Calculated properties

TM gives potassium tantalate (KTaO3) (#65) a calculated lowest direct band-gap energy E_dir of 2.846 eV. Experimentally, KTaO3 (Pm-3m) has a smallest direct gap of 4.35 eV (single crystal, spectroscopic ellipsometry).

vdW-DF2 gives RuTiAl (#107) (+2.25% shear strain between [110] and [001]) a mean density of states in a window of roughly ±0.2 eV centred on EF of 1.211 states/eV per atom, a Fermi-surface average of vF of 1.729 10⁵ m/s, a spin polarization near EF of -3.58 % and a largest single-site spin moment (m_max) of 0.286 Bohr magnetons.

DFT-PBEsol predicts that ScLu3Zr2 (P-62m) has a frequency of the lowest Γ-point optical mode (negative values denote imaginary frequencies) of 78.44 cm⁻¹.

DFT-r2SCAN gives Ca2ZnN2 (#12) a ΔEf of -0.77 eV/atom. As measured, Ca2ZnN2 (I4/mmm) has a formation enthalpy of -379 kJ/mol (298 K, calorimetry).

DFT-PBEsol predicts that Rb2AuCl (#166) (remark: without LO-TO splitting) has a highest phonon wavenumber at q = 0 (without LO–TO splitting) of 118 cm⁻¹.

DFT-PBEsol gives Na2MgGeTe4 (#82) a direction-averaged hole mass mh (harmonic mean) of 0.467 m0.

DFT-PBEsol gives InGa4N5 (#82) a volume per atom of 12.1 Å³/atom.

PET-OMat-S (machine-learned potential) gives Cd3MgSSe3 (#6) a volume per atom of 28.1 Å³/atom.

DFT-PBEsol gives InGa2Al3As6 (P3m1) (on the lattice of InGa2Al3P6) a calculated lowest direct band-gap energy E_dir of 0.717 eV.

DFT-HSE06 predicts that ZnAgIn2Al6 (#38) has a mean density of states in a window of roughly ±0.4 eV centred on EF of 0.292 states/eV per atom, a Hill shear modulus of 29.02 GPa, a modulus of elasticity (Hill average) of 75.48 GPa, a highest Γ-point phonon frequency of the simulation cell of 360.8 cm⁻¹, an energy relative to the composition-weighted average of ZnInAl3 and AgInAl3 in their Cm forms of -1.592 meV per atom and a νH of 0.300.

DFT-PBEsol predicts that Mo3B4 (#71) (remark: without LO-TO splitting) has a highest phonon wavenumber at q = 0 (without LO–TO splitting) of 785 cm⁻¹.

DFT-PBEsol predicts that Ba4P2O (#64) (+1% biaxial strain in the (001) plane) has a volume per atom of 30.9 Å³/atom.